Calculated properties

When C6H4Br2O2Se (Pc) (at 0.5 GPa) is calculated with r2SCAN+D3(BJ)-ATM (remark: doubtful), the electron band mass is 1.06 m_0.
We ran PBEsol+SOC on FeNiAg2 (P4mm) and found that its N(E) within ~0.2 eV of EF is 0.861 states/eV per atom, its highest spin magnetic moment among all atomic sites is 2.741 Bohr magnetons and its max. abs. orbital moment on a single atom is 0.076 Bohr magnetons.
We ran GGA-PBEsol on Pd2AgSb (P4/mmm) and found that its cell volume per atom is 16.7 Å³/atom.
We ran GGA-PBEsol on NaCd2InSe4 (I-42m) (on the lattice of AgCd2InSe4) and found that its elastic stiffness c33 is 59.29 GPa, its elastic stiffness c44 is 9.75 GPa, its polycrystalline Poisson's ratio ν (Hill average) is 0.431, its vL (polycrystal) is 3.479 km/s, its polycrystalline shear wave velocity is 1.208 km/s and its Debye characteristic temperature from elastic data is 135.0 K.
When Pd2NiSi2 (P3m1) is calculated with GGA-PBEsol, the cell volume per atom is 15.1 Å³/atom.
We ran mTASK on B5AlN4P2 (R3) and found that its median energy of optical transitions is 8.460 eV.
We ran PET-MAD-S 1.6 (machine-learned potential) on β-cristobalite silica (I-42d) (-1.2% biaxial strain in the (100) plane) and found that its elastic strain energy is 1.362 meV atom⁻¹ and its half-trace of the in-plane stress tensor (compression negative) is -1.485 GPa.
When LaLiCu2Ni2 (P-3m1) is calculated with LDA (VWN), the N(E) within ~0.2 eV of EF is 0.545 states/eV per atom.
We ran GGA-PBEsol on LaLuAl2O6 (P4/mmm) (remark: doubtful) and found that its direction-averaged hole mass mh (harmonic mean) is 0.844 m_0.
When lithium niobate-type zinc metagermanate is calculated with r2SCAN+D3(BJ) (remark: doubtful: it includes the strain energy of another functional's geometry), the formation energy is -1.77 eV/atom.
When Ru2Co2Ag (I4mm) (on the lattice of Ru2Co2Cu) is calculated with HSE06 hybrid DFT (remark: doubtful: it relaxed to a cell whose proportions differ from the given one's by over 8%), the theoretical E_gap is 0.00 eV.
When NbFe2 (Fd-3m) (spins alternating (001) planes) is calculated with LAK, the N(E) within ~0.2 eV of EF is 0.660 states/eV per atom and the highest spin magnetic moment among all atomic sites is 2.080 Bohr magnetons.
When ordered GaAs0.5P0.5 (Pmc21) is calculated with DD-r2SCANH, the theoretical smallest valence-to-conduction band gap at the same k-point is 1.825 eV. In the lab, GaAs0.5P0.5 (alloy, F-43m) shows a smallest direct gap of 2.04 eV (polycrystal, 1e+17 carriers per cm³, 300 K, electroreflectance).
We ran DFT-LDA on CSe2 (carbon diselenide) (P42/mnm) and found that its electron band mass is 1.12 m_0.
We ran MEAM (force field) on MoPt2 (Immm) (at 12 GPa) and found that its cell volume per atom is 14.3 Å³/atom. When MoPt2 (Immm) at ambient pressure is measured, the volume is 15.06 Å³/atom (diffraction).
When FeCo2Ni5 (Cmmm) is calculated with GGA-PBEsol, the N(E) within ~0.2 eV of EF is 1.224 states/eV per atom, the spin polarization around the Fermi energy is -73.06 % and the highest spin magnetic moment among all atomic sites is 2.631 Bohr magnetons.
When Y3PdNiCuGa3 (P-6) is calculated with r2SCAN meta-GGA, the ρ_calc is 6.981 g/cm³, the avg. NN distance rNN is 2.696 Å, the lattice parameter along the a axis is 6.986 Å, the cell length c is 3.965 Å and the mean distance d_avg of the 12 nearest atoms from the Ga site is 2.943 Å.
We ran GGA-PBEsol on Li3N (Pm-3m) and found that its median energy of optical transitions is 3.360 eV.
We ran GGA-PBEsol on Dy2S2Te (I4/mmm) and found that its formation energy is -1.57 eV/atom.
When ordered AgTaSe2.5S0.5 (Cm) is calculated with GGA-PBEsol, the N(E) within ~0.2 eV of EF is 0.085 states/eV per atom.
We ran r2SCAN meta-GGA on ZnMn2CrO6 (R3) (-0.75% biaxial strain in the (0001) plane) (remark: doubtful: the cell's symmetry or starting geometry may have kept it from a lower structure) and found that its N(E) within ~0.2 eV of EF is 0.209 states/eV per atom and its spin polarization around the Fermi energy is 100 %.
We ran HSE06 hybrid DFT on Ta3CrAl2C2 (P3m1) (+3% biaxial strain in the (0001) plane, other dimensions held) and found that its N(E) within ~0.2 eV of EF is 0.304 states/eV per atom, its elastic strain energy is 34.87 meV atom⁻¹ and its half-trace of the in-plane stress tensor (compression negative) is 12.61 GPa.
When ordered W0.75Mo0.25O3 (I4mm) (-2.4% uniaxial strain along [100]) is calculated with TASK, the theoretical E_gap is 1.05 eV.
When ordered ZnInAsSe0.5S0.5 (Pm) is calculated with r2SCAN meta-GGA, the threshold energy for strong absorption (10 per micrometer) is 2.404 eV, the spectral reflectance at 589 nm is 28.45 %, the n(589 nm) is 3.265, the 589 nm extinction coefficient is 0.252, the n(193 nm) is 1.723 and the 193 nm extinction coefficient is 2.188.
When PdNi4In (P-6m2) is calculated with SevenNet-l3i5 (machine-learned potential), the lowest q = 0 optical phonon frequency ν_opt (minus sign if imaginary) is -93.63 cm^-1.
We ran rVV10 on C22F14 (C2/m) (at 4 GPa) and found that its theoretical E_gap is 2.01 eV. In the lab, C22F14 (P21/c) shows a band gap of 2.5 eV (film, 10 nm).
When Sr2Fe4GeP3 (Amm2) is calculated with HSE06 hybrid DFT (remark: doubtful: it includes the strain energy of another functional's geometry), the formation energy is -0.16 eV/atom.
We ran SevenNet-l3i5 (machine-learned potential) on ZrTi4Co (P4/mmm) and found that its B0 is 133 GPa.
When Zn3WN4 (I-42m) is calculated with MACE-MPA-0 (machine-learned potential), the lowest q = 0 optical phonon frequency ν_opt (minus sign if imaginary) is 130.0 cm^-1.
We ran rVV10 on C2H7NS (Cc) (at 4.5 GPa) and found that its cell volume per atom is 7.7 Å³/atom. Experimentally, C2H7NS (Cc) at ambient pressure has a volume of 9.54 Å³/atom (193 K, diffraction).
We ran GGA-PBEsol on NiAu3In (I4mm) (+2% biaxial strain in the (100) plane) and found that its N(E) within ~0.2 eV of EF is 0.523 states/eV per atom, its elastic strain energy is 0.838 meV atom⁻¹ and its half-trace of the in-plane stress tensor (compression negative) is 0.542 GPa.
When Al2BN2Sb (P3m1) is calculated with r2SCAN meta-GGA, the ρ_calc is 4.418 g/cm³, the avg. NN distance rNN is 1.903 Å, the lattice parameter along the a axis is 3.139 Å, the cell length c is 18.90 Å and the first-shell ⟨d⟩ at the Sb site is 2.169 Å.